Simulation summary

Crystal, Space group, System, experimental value, Theory, Result
AuRbSe, Cmcm, (001)-plane biaxial strain: +1.5%, unstrained AuRbSe (Cmcm): volume = 31.76 Å³/atom (diffraction), r²SCAN, atomic volume 33.6 Å³ per atom
In₂PAs, P3m1, -, -, PBEsol, incompressibility 59 GPa